Computed values

Formula, Symmetry, Case, experiment, Theory, Remark, Highest zone-center phonon [cm⁻¹]
KTaS₃, "R3c, no. 161", -, -, PBE, without LO-TO splitting, 470
PbSnSTe, "R3m, no. 160", at 2 GPa, -, PBE, without LO-TO splitting, 164
Sb₂S₃, "R3̄m, no. 166", -1.2% (0001) biaxial strain, -, PET-OMat-S+D3(BJ) (machine-learned potential), without LO-TO splitting, 294
D022 NbAl3, I4/mmm, +1.5% biaxial strain in the (001) plane, -, MACE-MPA-0 (machine-learned potential), without LO-TO splitting, 334
TaSi₅C₆, "Pm, no. 6", -, -, MACE-MPA-0 (machine-learned potential), without LO-TO splitting, 750
Hf₂As₂S, "P3̄m1, no. 164", -, -, PBE, without LO-TO splitting, 265
hexagonal-diamond Ge, -, -, "highest zone-centre phonon 299 cm⁻¹ (4-layer polytype, powder, Raman)", GFN1-xTB (tight binding), without LO-TO splitting, 230
Ga3PAs2, I-4m2, on the lattice of Al3PAs2, -, PBEsol, without LO-TO splitting, 342